Computed values

Sc2GaAlN4 (P4/mmm) by PET-MAD-S 1.6 (machine-learned potential) => V/N 10.2 Å³ per atom
2H-SiC, -0.5% uniaxial strain along [0001] by Vashishta (force field) => V/N 10.1 Å³ per atom [lab value: unstrained SiC (P63mc): volume 10.34 Å³/atom (diffraction)]
Ga4Al3As7 (Cm, monoclinic), Cm order with 43% unlike pairs by DFT-PBE => V/N 23.8 Å³ per atom
Zn3S2Se (P3m1), +3% biaxial strain in the (0001) plane by optB88-vdW => V/N 22.4 Å³ per atom
CsCl-type AgLa by PET-MAD-S 1.6 (machine-learned potential) => V/N 27.3 Å³ per atom [lab value: volume 26.58 Å³/atom (diffraction)]
Si2COS (Cc, monoclinic), -0.8% uniaxial strain along [010] by DFT-PBEsol => V/N 15.6 Å³ per atom
Nb5MoC3P3 (P3m1, trigonal) by PET-MAD-S 1.6 (machine-learned potential) => V/N 13.4 Å³ per atom
Hf2AuAl3 (R-3m, rhombohedral), -1.2% biaxial strain in the (11-20) plane by vdW-DF-cx => V/N 17.0 Å³ per atom
Ta2W3N5 (P-6m2, hexagonal), +2.4% biaxial strain in the (0001) plane by PET-OMAD-S (machine-learned potential) => V/N 10.6 Å³ per atom
β-CuCl, -0.5% biaxial strain in the (0001) plane by GFN1-xTB (tight binding) => V/N 20.8 Å³ per atom [lab value: unstrained CuCl (P63mc): volume 21.25 Å³/atom (diffraction)]
PbZnSe2 (R-3m, rhombohedral) by DFT-PBE => V/N 24.3 Å³ per atom
cubic double perovskite Sr2ZnMoO6 by PET-OMat-S (machine-learned potential) => V/N 12.9 Å³ per atom [lab value: Sr2ZnMoO6 (I4/m): volume 12.46 Å³/atom (diffraction)]